* rock-salt SrTe [Fm-3m, no. 225]: vdW-DF-cx formation energy -1.79 eV atom⁻¹
* trippkeite (CuAs2O4): revPBE+D3 formation energy -0.84 eV atom⁻¹
* PtHg2 [P4/mmm, no. 123]: r2SCAN, corrected for spin-orbit coupling formation energy -0.12 eV atom⁻¹; vs measured: formation enthalpy = -44.4 kJ/mol (quoted)
* CsCl-type HfCo: PBE formation energy -0.38 eV atom⁻¹; vs measured: formation enthalpy = -85.7 kJ/mol (by direct synthesis calorimetry)
* Bi2Fe4O9 [Pbam]: revPBE+D3 (remark: D3 may have made this false) formation energy -1.24 eV atom⁻¹
* A15 Nb3Sn [Pm-3n, no. 223]: PBE+D3 formation energy -0.20 eV atom⁻¹; vs measured: NbSn0.3333 (alloy, Pm-3n): formation enthalpy = -21.59 kJ/mol (298 K, Knudsen effusion mass spectrometry at high temperature)
* CeMoO4Cl [Pc]: optB86b-vdW formation energy -2.63 eV atom⁻¹
* TiAu2 [I4/mmm, no. 139]: optB88-vdW formation energy -0.47 eV atom⁻¹